DFT results

Q: What does PBE+U give for IrSbFe2O6 (Cmc2_1)?
A: The a is 8.825 Å, the cell length b is 13.59 Å and the lattice parameter c is 5.504 Å.

Q: What does DFT (PBEsol) give for AlCuAgCo (I-4m2) (biaxially strained by -2% in the (001) plane)?
A: The ε_⊥ (normal to the (001) plane) is 2.680 %.

Q: What does PBE+U give for MnAgLiF4 (P4_122)?
A: The formation energy is -2.49 eV/atom.

Q: What does r²SCAN+SOC give for W3V (Cmmm)?
A: The DOS within ~0.2 eV of E_F is 0.446 states/eV per atom and the average v_F is 5.738 10⁵ m/s.

Q: What does DFT (PBE) give for β′-ZnAu?
A: The DOS within ~0.2 eV of E_F is 0.237 states/eV per atom and the average v_F is 14.88 10⁵ m/s.

Q: What does MACE-MPA-0 (machine-learned potential) give for SiGe (Pmma) (remark: without LO-TO splitting)?
A: The maximum zone-center phonon frequency (no LO-TO splitting) is 413 cm^-1.
In the lab, Si0.5Ge0.5 (diamond-type random alloy, Fd-3m) shows a highest zone-centre phonon of 490 cm⁻¹ (film, 300 K, Raman scattering).

Task: estimate the MACE-MPA-0 (machine-learned potential) result for Bi2ZnBa2 (Ibam) (biaxially strained by -1.5% in the (010) plane).
Answer: E_strain 3.562 meV/atom and average in-plane normal stress (+ tensile, − compressive) -1.022 GPa

Task: estimate the SevenNet-0 (machine-learned potential) result for AlScIn2O4 (P-3m1) (remark: without LO-TO splitting).
Answer: maximum zone-center phonon frequency (no LO-TO splitting) 569 cm^-1

Task: estimate the optB88-vdW result for BAl3Sb4 (Pmm2) (pressurized to 1.5 GPa).
Answer: volume per atom 26.3 Å³ per atom

Q: What does DFT (PBEsol) give for Cu3Ir3Mn2 (P-4m2) (pressurized to 15 GPa)?
A: The magnetization M is 0.77 Bohr magnetons per atom.

Q: What does DFT (PBE) give for Al4Cd (R-3m) (-1% [11-20] uniaxial strain)?
A: The DOS within ~0.2 eV of E_F is 0.419 states/eV per atom.

Q: What does DFT (PBEsol) give for δ-WN (applied [11-20]–[0001] shear of +5.4%)?
A: The DOS within ~0.2 eV of E_F is 0.515 states/eV per atom, the average v_F is 6.822 10⁵ m/s, the E_strain is 11.86 meV/atom and the shear stress is 6.748 GPa.